First-principles data

AgY (P6_3/mmc)
functional: r²SCAN
volume: 27 Å³ per atom
expt.: AgY (Pm-3m): volume = 23.70 Å³/atom (diffraction)

Ga2S2Te (Cc), uniaxially strained by -1.5% along [100]
functional: GW (G0W0@PBEsol)
calculated direct band gap: 2.753 eV

ordered Zr0.5Ti0.5Se2 (P2/m), biaxially strained by +3% in the (100) plane
functional: rVV10
ΔE vs. the undeformed cell: 15.26 meV atom⁻¹
average of the two in-plane principal stresses (tension taken as positive): 3.299 GPa

In3N2PSc6 (C2/m)
functional: rev-vdW-DF2
calculated band gap E_g: 0.0 eV

Ge2HfNbTa2 (Cmcm), under 2.5 GPa
functional: PBEsol
volume: 17 Å³ per atom

Cd4Zn4S7Se (P3m1)
functional: PBEsol
remark: without LO-TO splitting
highest optical phonon frequency at Γ: 336 cm^-1

wolframite-type MgWO4 (P2/c)
functional: PBEsol
lowest Γ-point phonon frequency excluding acoustic modes (imaginary reported as negative): 97.06 cm^-1
relative permittivity ε_r (electronic contribution, averaged over directions): 4.416
directionally averaged long-wavelength refractive index: 2.101
expt.: refractive index = 1.988 (at 633 nm, least principal value, prism coupler)

Bi2Sr3 (P-3m1)
functional: PBEsol
unit cell dimension a: 5.624 Å
unit-cell edge length c: 7.154 Å
ρ: 5.769 g cm⁻³
average nearest-neighbor distance: 3.382 Å

As2BaO8Zr (P-3)
functional: SevenNet-0 (machine-learned potential)
C44: 27.68 GPa
polycrystalline Poisson's ratio ν (Hill average): 0.211
speed of sound (longitudinal, polycrystalline): 3.860 km s⁻¹
transverse elastic wave velocity in the polycrystal: 2.336 km s⁻¹
elastic Debye temperature θ_D: 301.1 K

MnNb2Ti3 (R-3m)
functional: SevenNet-l3i5 (machine-learned potential)
remark: doubtful: it relaxed to a cell whose proportions differ from the given one's by over 8%
B_0: 142 GPa

IrPt4 (I4/m), uniaxially strained by -2% along [110]
functional: HSE06
density of states within about 0.2 eV of the Fermi energy: 0.962 states/eV per atom
ΔE vs. the undeformed cell: 3.835 meV atom⁻¹
longitudinal stress in uniaxial tension (+) or compression (−): -4.600 GPa

Zr2Cu3Si (R-3m), on the lattice of Zr2Rh3Si
functional: PBEsol
directionally averaged resistivity–mean free path product: 15.80 10⁻¹⁶ Ω m²
product of resistivity and electron mean free path in the ab plane: 17.92 10⁻¹⁶ Ω m²
(ρλ)_c: 12.77 10⁻¹⁶ Ω m²

BiFFr2H5Rb (I4mm)
functional: HSE06
calculated band gap E_g: 3.0 eV

Cr3Ir2NiZr6 (Cmmm)
functional: SevenNet-0 (machine-learned potential)
lowest Γ-point phonon frequency excluding acoustic modes (imaginary reported as negative): 30.96 cm^-1

chalcopyrite BCuS2
functional: GW (G0W0@HSE06)
calculated direct band gap: 2.796 eV
expt.: band gap = 3.61 eV (powder, UV-Vis diffuse reflectance)

CaMg2Pt2 (I4/mmm), on the lattice of CaMg2Au2
functional: r²SCAN
average nearest-neighbor distance: 2.830 Å
average distance from the Pt site to its 5 nearest neighbors: 2.737 Å

AsBeNa (P4/nmm)
functional: PET-OMat-S (machine-learned potential)
ΔH_f: -0.4 eV/atom

orthorhombic O4SnW, biaxially strained by +1.5% in the (001) plane
functional: PET-OMat-S (machine-learned potential)
volume: 15 Å³ per atom
expt.: unstrained O4SnW (Pnna): volume = 13.65 Å³/atom (diffraction)

Au5Sc (P-62m)
functional: HSE06
B_0: 132 GPa

ilmenite-type O3SnZn
functional: HSE06
remark: without LO-TO splitting
highest optical phonon frequency at Γ: 646 cm^-1

ordered HgS0.25Se0.75 (R3m)
functional: LDA
ΔH_f: -0.2 eV/atom

Li3Tl (Fm-3m), biaxially strained by +1% in the (111) plane
functional: rev-vdW-DF2
volume: 19 Å³ per atom
expt.: unstrained Li3Tl (Fm-3m): volume = 18.55 Å³/atom (diffraction)

Cd2CoO3 (Cc)
functional: HSE06
remark: not the ground state
maximum atom-resolved spin moment: 2.576 μ_B

La4Sc (R-3m), under 2 GPa
functional: r²SCAN
relative change in volume ΔV/V_0: -6.725 %